DFT results

DD-r2SCANH with spin-orbit coupling run on TaMoTcTe6 in P1 finished: difference between the lowest direct and fundamental band gaps (E_dir − Eg) in DD-r2SCANH = 0.00 eV
DFT (r2SCAN) run on TiMn2B4 in Immm finished: calculated density = 5.61 g/cc, energy relative to the most stable decomposition products = 31 meV/atom, cohesive energy per atom = 5.84 eV atom⁻¹, density of states at the Fermi energy = 0.27 per eV per atom
r2SCAN+U+rVV10 run on SrCrF4 in I4/mcm finished: average volume per atom = 14.4 Å³ per atom [measured: volume 14.64 Å³/atom (diffraction)]
DFT (PBE) run on Li2CuW2O8 in P-1 finished: calculated VBM–CBM gap = 0.81 eV
the free ion's multiplets run on sodium europium molybdate in I-4m2 finished: free-ion μ_eff of the f ion at 300 K = 3.1 Bohr magnetons
DFT (PBE) run on V3Te4 in C2/m finished: ΔEf = -0.32 eV atom⁻¹
HSEsol run on CdAlBTe4 in I-4 finished: calculated lowest direct bandgap = 2.02 eV, calculated density = 5.67 g/cc, energy relative to the most stable decomposition products = 108 meV/atom
hybrid DFT (HSE06) run on MnPtF6 in R-3 finished: net spin moment = 0.00 Bohr magnetons per atom
r2SCAN+rVV10 run on MnF2·2H2O in C2/m finished: calculated density = 2.72 g/cc, energy relative to the most stable decomposition products = 3 meV/atom, cohesive energy per atom = 3.93 eV atom⁻¹
r2SCAN+U run on MnFeO(PO4) in C2/c finished: calculated density = 4.01 g/cc
hybrid DFT (HSE06) run on Cs2Zn3O4 in C2/c finished: calculated lowest direct bandgap = 3.34 eV, calculated density = 5.76 g/cc, energy relative to the most stable decomposition products = 8 meV/atom
RPBE against the same mixture run on Rb9Ni8O17 in Imm2, compare: mixture finished: RPBE energy relative to the mixture of competing phases = 32 meV/atom